NaCl-type KH was studied in TPSS, where its average volume per atom equals 23.0 Å^3/atom. Measurements on KH (Fm-3m) find a volume of 23.15 Å³/atom (diffraction).
AlPtRuNb (P4mm) was studied in DFT-LDA, where its average volume per atom equals 14.5 Å^3/atom.